With DFT (PBE), we obtain for Al3 As1 N2 (P3m1, #156) (in the unit cell of Al3N2P) a density of states within about 0.2 eV of the Fermi level of 0.170 states/eV per atom. With PW91, we obtain for Hf3 Mn1 Nb1 Ta1 (R3m, #160) a density of states within about 0.2 eV of the Fermi level of 0.806 states/eV per atom. With DFT (PBE), we obtain for fcc Co a density of states within about 0.2 eV of the Fermi level of 1.192 states/eV per atom, a mean Fermi velocity of 3.674 10⁵ m/s, a spin polarisation near the Fermi level of -74.50 %, a shear modulus (Hill average) of 99.77 GPa, a Young's modulus (Hill average) of 258.4 GPa and an elastic constant C11 of 287.4 GPa. Experimentally, Co (Fm-3m) has a Young's modulus of 199.7 GPa (β (fcc), 298 K) and a C11 of 225 GPa (298 K). Experimentally, Co (P63/mmc) has a shear modulus of 76.5 GPa. With r2SCAN meta-GGA, we obtain for C2 Ge3 Si4 Sn1 (Cm, #8) (ε_biax = +2% in the (001) plane, all other strains zero) a density of states within about 0.2 eV of the Fermi level of 0.033 states/eV per atom, an energy relative to the unstrained cell of 10.85 meV/atom and a mean in-plane stress, positive in tension of 4.753 GPa. Calculations on Nd1 S1 (Fm-3m, #225) with SCAN yield a density of states within about 0.2 eV of the Fermi level of 1.071 states/eV per atom, a mean Fermi velocity of 2.645 10⁵ m/s, a spin polarisation near the Fermi level of 70.43 % and a largest spin moment on one atom of 2.921 μB. With rSCAN, we obtain for Cd1 S2 Sn1 (P4mm, #99) (pressurized to 1.5 GPa) (remark: doubtful) a density of states within about 0.2 eV of the Fermi level of 0.122 states/eV per atom. Calculations on Ag3 Au3 Ga1 Sb1 (R3m, #160) with DFT (PBE) yield a density of states within about 0.2 eV of the Fermi level of 0.279 states/eV per atom. Calculations on C1 N1 Nb2 (R-3m, #166) ((0001) plane strained biaxially by +3.6%) with DFT-LDA yield a density of states within about 0.2 eV of the Fermi level of 0.448 states/eV per atom, an energy relative to the unstrained cell of 42.48 meV/atom and a mean in-plane stress, positive in tension of 17.80 GPa. With LAK, we obtain for Ag1 Co1 W2 (Pmmm, #47) a density of states within about 0.2 eV of the Fermi level of 0.628 states/eV per atom, a mean Fermi velocity of 4.165 10⁵ m/s, a spin polarisation near the Fermi level of 17.89 % and a largest spin moment on one atom of 1.783 μB. Calculations on Cu1 Zn1 (R-3m, #166) with DFT (PBE) yield a density of states within about 0.2 eV of the Fermi level of 0.273 states/eV per atom and a mean Fermi velocity of 11.53 10⁵ m/s. Calculations on Cu3 Ni1 Pt1 (R3m, #160) ((0001) plane strained biaxially by +2%) with DFT (PBEsol) yield a density of states within about 0.2 eV of the Fermi level of 0.807 states/eV per atom, a spin polarisation near the Fermi level of -44.51 %, a largest spin moment on one atom of 0.425 μB, an energy relative to the unstrained cell of 11.36 meV/atom and a mean in-plane stress, positive in tension of 7.099 GPa. Calculations on Ti1 W1 (Pm-3m, #221) (ε_biax = +1% in the (001) plane, all other strains zero) with DFT (PBEsol) yield a density of states within about 0.2 eV of the Fermi level of 1.656 states/eV per atom, a mean Fermi velocity of 4.493 10⁵ m/s, an energy relative to the unstrained cell of 3.821 meV/atom and a mean in-plane stress, positive in tension of 4.196 GPa. With DFT (PBEsol), we obtain for Co1 Rh1 (P3m1, #156) ((0001) plane strained biaxially by +2.4%) a density of states within about 0.2 eV of the Fermi level of 1.354 states/eV per atom, a mean Fermi velocity of 2.835 10⁵ m/s, a spin polarisation near the Fermi level of -12.36 %, a largest spin moment on one atom of 1.666 μB, an energy relative to the unstrained cell of 21.50 meV/atom and a mean in-plane stress, positive in tension of 11.27 GPa. Calculations on ZrTi2VSi4 (Pmm2) (at 16 GPa) with r2SCAN meta-GGA yield a density of states within about 0.2 eV of the Fermi level of 0.554 states/eV per atom. Calculations on PbGeCSi (Pm) (+1.5% biaxial strain in the (001) plane) with WC (remark: doubtful) yield a density of states within about 0.2 eV of the Fermi level of 0.226 states/eV per atom. With DFT (PBEsol), we obtain for Ag1 Ta1 W3 (Cm, #8) (remark: doubtful: the average over energy may be far from the value at the Fermi level itself, and can even change the other way) a density of states within about 0.2 eV of the Fermi level of 0.633 states/eV per atom.